Simulation summary

Calculations on a (111)-oriented surface of ordered CsIn0.5Ga0.5F3 [No. 225] (another cut) with r²SCAN+rVV10 (remark: may be polar) yield a surface energy σ of 0.54 J/m².
Calculations on In8Ga6AlMoF32 [No. 12] with DFT-r2SCAN yield an average volume per atom of 15.8 Å^3/atom.
Calculations on a (001)-oriented surface of KBaScWO6 [No. 129] with DFT-r2SCAN yield a surface energy σ of 0.89 J/m².
With DFT-r2SCAN, we obtain for K4SnO [No. 216] (remark: the magnetic order is undecided) a maximum local magnetic moment of 0.04 μB, a net magnetization of 0.03 T and a magnitude of the spin polarisation P at the Fermi energy of 100 %.
With DFT-r2SCAN, we obtain for a (001)-oriented surface of Ca2Lu3GaSi2O12 [No. 142] (remark: may be polar) a surface energy σ of 1.93 J/m².
When Rh (Fm-3m) is measured, the volume is 13.75 Å³/atom (diffraction). With DFT-r2SCAN, we obtain for elemental rhodium [No. 194] an average volume per atom of 13.7 Å^3/atom.
Calculations on Ba2RhNbO6 [Fm-3m] with DFT-HSE06 yield a computed E_g of 2.87 eV.
With DFT-HSE06, we obtain for MgCd2Se2S [No. 36] a computed direct band gap of 2.46 eV.
With DFT-r2SCAN, we obtain for Rb2NaNbF6 [No. 139] (remark: the magnetic order is undecided) a maximum local magnetic moment of 0.99 μB, a net magnetization of 0.14 T and a FM stabilisation energy against the most favourable competing order of 0.0 meV per magnetic atom.
With r²SCAN+rVV10, we obtain for MgAl4As4Te [No. 31] a net spin moment of 0.00 μB/atom.
Calculations on V2O5 [Pnma] with r²SCAN+rVV10 yield a net spin moment of 0.00 μB/atom.
Calculations on Ba6Ge2O [No. 14] with DFT-HSE06 yield a computed direct band gap of 0.35 eV and a computed band gap with SOC of 0.35 eV.
With B3LYP, we obtain for Au18Al17AsS36 [No. 164] a formation energy per atom of -0.88 eV per atom.
With DFT-r2SCAN, we obtain for RaLu2Se4 [No. 62] a net spin moment of 0.00 μB/atom.
With r²SCAN+U (on a learned potential's structures, which DFT didn't relax again where its forces were small, with any size correction from that potential's own relaxations), we obtain for Ba2NdFeO6 [Fm-3m] (ion: H, by: interstitial, directions: 3) a 3D percolation barrier for interstitial H migration of 0.8 eV.
With r²SCANh, we obtain for Mg5ScNb5SiO21 [No. 1] a net spin moment of 0.00 μB/atom.
With r²SCAN+rVV10, we obtain for LiZn8GaSe2S8 [P2/m] a bulk modulus B_0 of 55 GPa.
With DFT-r2SCAN, we obtain for BaVO3Br [No. 62] a ρ of 4.87 g cm⁻³ and a cohesive energy E_c of 5.50 eV per atom.
Calculations on NiAs-type baria [No. 194] with DFT-r2SCAN yield an average volume per atom of 21.1 Å^3/atom.
With DFT-r2SCAN, we obtain for SrRh3O6 [No. 11] an average volume per atom of 13.9 Å^3/atom.
With DFT-r2SCAN, we obtain for a neutral In monovacancy (V_In) in Mn2InN [No. 139] (In-rich) a defect formation enthalpy ΔH_f of 1.19 eV.
With DFT-r2SCAN, we obtain for Gd5Rh11 [No. 156] an average volume per atom of 17.6 Å^3/atom.
Calculations on Li4Ta7PoO22 [No. 1] with r²SCANh yield a formation energy per atom of -2.74 eV per atom.
With DFT-r2SCAN, we obtain for La3YS6 [No. 12] a formation energy per atom of -2.37 eV per atom.